First-principles data

rutile-type O2Si by LDA => volume 8 Å³/atom; vs experiment: volume = 7.77 Å³/atom (diffraction)
Y4As2S3 (space group P-6m2) by LDA => volume 24 Å³/atom
Co2Hf (space group Fd-3m), (001) in-plane biaxial strain of -1.5% by MACE-MPA-0 (machine-learned potential) => volume 13 Å³/atom; vs experiment: unstrained Co2Hf (Fd-3m): volume = 13.68 Å³/atom (diffraction)
Ag10KY (space group P6/mmm) by PET-OMAD-S (machine-learned potential) => volume 20 Å³/atom